DFT results

MgCd2ZnSe4 (space group No. 82), -2.4% biaxial strain parallel to (001) by WC -> electron effective mass 0.10 m_e
AuCu3Ge4 (space group No. 10), +3% axial strain along [100] at fixed cross-section by DFT-LDA -> density of states within about 0.2 eV of the Fermi level 0.361 states/eV per atom
Ta5HfC6 (space group P-3m1) by PET-MAD-S 1.6 (machine-learned potential) (remark: without LO-TO splitting) -> highest zone-center phonon 650 cm-1
ScFeGe (space group No. 189), +0.5% biaxial strain parallel to (10-10) by DFT (PBE) -> volume 16 Å³/atom
monoclinic ZrO2 (space group No. 14), -4.5% biaxial strain in (001), no Poisson relaxation by DFT (PBE) -> calculated smallest direct gap 3.941 eV [observed: unstrained ZrO2 (monoclinic, P21/c): smallest direct gap 5.3 eV (electron energy loss spectroscopy)]
BiSbS3, nanosheet, keeping the BiSbSe3 lattice by PET-MAD-S 1.6+D3(BJ) (machine-learned potential) -> lowest optical phonon at the zone centre (negative if imaginary) 39.17 cm⁻¹
VFeTiO5 (space group Cm) by DFT (PBEsol) -> formation energy -2.3 eV/atom
Ga2Al3P4As (space group No. 160) by GFN1-xTB (tight binding) -> lowest optical phonon at the zone centre (negative if imaginary) 49.52 cm⁻¹
Pb5Si3 (space group No. 160) by DFT (PBEsol) -> volume 32 Å³/atom
MoRuSe2Te2 (space group P2/m), at 2 GPa by PET-OMat-S (machine-learned potential) -> volume 21 Å³/atom
CoNi2Cu2 (space group No. 160), -0.75% biaxial strain parallel to (0001) by r2SCAN meta-GGA -> strain normal to the (0001) plane 0.452 %
Al3GaAs4 (space group No. 215), -1.5% biaxial strain parallel to (111) by GW (G0W0 from PBEsol) -> calculated smallest direct gap 1.734 eV [observed: unstrained Ga0.25Al0.75As (alloy, F-43m): smallest direct gap 2.42 eV (300 K, Schottky barrier photoresponse)]
Sb2S3, nanosheet, both in-plane lattice constants changed by +1.5% by DFT (PBEsol) -> electron effective mass 0.21 m_e
LiGaO2 (space group No. 141) by HSE06@PBE -> calculated smallest direct gap 5.336 eV [observed: LiGaO2 (Pna21): band gap 5.2 eV]
LiIrGa2 (space group Fm-3m), -1.5% biaxial strain in the (001) plane by r2SCAN meta-GGA -> calculated band gap 0.0 eV [observed: unstrained LiIrGa2 (Fm-3m): band gap 0 eV (a metal, no gap)]
NbMoC2 (space group No. 123) by DFT (PBEsol) -> elastic constant C13 144.8 GPa, elastic constant C33 721.3 GPa, elastic constant C44 162.5 GPa, Poisson's ratio (Hill average) 0.252, longitudinal speed of sound in a polycrystal 8.515 km/s, transverse speed of sound in a polycrystal 4.902 km/s
KCaI3 (space group No. 127) by DFT (PBE) -> lowest optical phonon at the zone centre (negative if imaginary) -28.28 cm⁻¹
Mg2CdZn3O6 (space group R3) by HSE06 hybrid DFT -> calculated smallest direct gap 2.938 eV
WC2SiO8 (space group No. 143) by DFT (PBE) -> density of states within about 0.4 eV of the Fermi level 0.350 states/eV per atom
HfZrTi2W8 (space group No. 156), -2.4% biaxial strain parallel to (0001) by r2SCAN meta-GGA -> calculated band gap 0.0 eV
Cu2Se (space group No. 224) by HSE06 hybrid DFT -> calculated smallest direct gap 2.522 eV [observed: Cu2Se (fluorite, Fm-3m): band gap 1.2 eV (300 K, direct, uncertain)]
Sr2TiSnO6 (space group P4/mbm) by PBE+U (remark: doubtful: it includes the strain energy of another functional's geometry) -> energy relative to the I4/m order -0.982 meV/atom
CrN (space group No. 139), +2.4% biaxial strain in (001), no Poisson relaxation by r2SCAN meta-GGA (remark: doubtful) -> density of states within about 0.4 eV of the Fermi level 0.128 states/eV per atom
rutile HfO2 (space group P42/mnm), at 12 GPa by GW (G0W0 from PBE) -> calculated band gap 5.6 eV [observed: HfO2 (phase not stated) at ambient pressure: band gap 5.8 eV (approximate value)]
LaPb2TaO6 (space group No. 148), shear strain of +3.6% between the [11-20] and [0001] directions by WC -> calculated band gap 2.6 eV
rocksalt SnP by DFT (PBE) -> density of states within about 0.2 eV of the Fermi level 0.321 states/eV per atom, mean Fermi velocity 13.85 10⁵ m/s
Au3Ag2Cu2Al2 (space group No. 156), P = 4.5 GPa by DFT-LDA -> calculated band gap 0.0 eV
NiAl (space group No. 166) by DFT-LDA (remark: doubtful: it includes the strain energy of another functional's geometry) -> formation energy -0.4 eV/atom [observed: NiAl (Pm-3m): formation enthalpy -117.6 kJ/mol (298 K)]
orthorhombic CaCl2 (space group No. 58) by WC -> lowest optical phonon at the zone centre (negative if imaginary) 38.69 cm⁻¹
ZnPbSSe (space group No. 160) by SevenNet-0 (machine-learned potential) (remark: doubtful: it relaxed to a cell whose proportions differ from the given one's by over 8%) -> formation energy -0.5 eV/atom
Cu2InGaO4 (space group No. 10), -3% uniaxial strain parallel to [100] by r2SCAN meta-GGA (remark: doubtful) -> hole mass (harmonic mean over directions) 1.086 m_e
NiCu (space group Pmmn), +1.5% biaxial strain in the (001) plane, other dimensions held by DFT (PBEsol) -> density of states within about 0.2 eV of the Fermi level 0.994 states/eV per atom, mean Fermi velocity 2.305 10⁵ m/s, spin polarisation near the Fermi level -47.84 %, largest spin moment on one atom 0.324 μB, energy relative to the unstrained cell 5.851 meV/atom, mean in-plane stress, positive in tension 6.159 GPa